{"compound": "Ga7P2As2Sb3", "space_group": "R3m", "method": "r²SCAN", "volume per atom [Å3/atom]": 24.6}
{"compound": "La4N3", "space_group": "Pm-3m", "method": "optB88-vdW", "volume per atom [Å3/atom]": 20.9}
{"compound": "Cu3AsS4", "space_group": "P-43m", "system": "+2% uniaxial strain along [110]", "method": "HISS", "volume per atom [Å3/atom]": 18.4, "measured": "unstrained Cu3AsS4 (Pmn21): volume 18.27 Å³/atom (diffraction)"}
{"compound": "ordered GaAs0.25P0.25Sb0.5", "space_group": "I-4", "system": "+1.5% uniaxial strain along [100]", "method": "r²SCAN", "volume per atom [Å3/atom]": 25.0}
{"compound": "Zn2Al", "space_group": "Cmcm", "method": "SOGGA", "volume per atom [Å3/atom]": 15.2}
{"compound": "Sn3BiSbSe6", "space_group": "P312", "method": "r2SCAN-L", "volume per atom [Å3/atom]": 29.6}
{"compound": "molybdenum (Mo)", "space_group": "Fddd", "method": "r²SCAN", "volume per atom [Å3/atom]": 15.9, "measured": "Mo (Im-3m): volume 15.59 Å³/atom (diffraction)"}
{"compound": "Zr2O", "space_group": "P-3m1", "method": "HSE", "volume per atom [Å3/atom]": 15.9}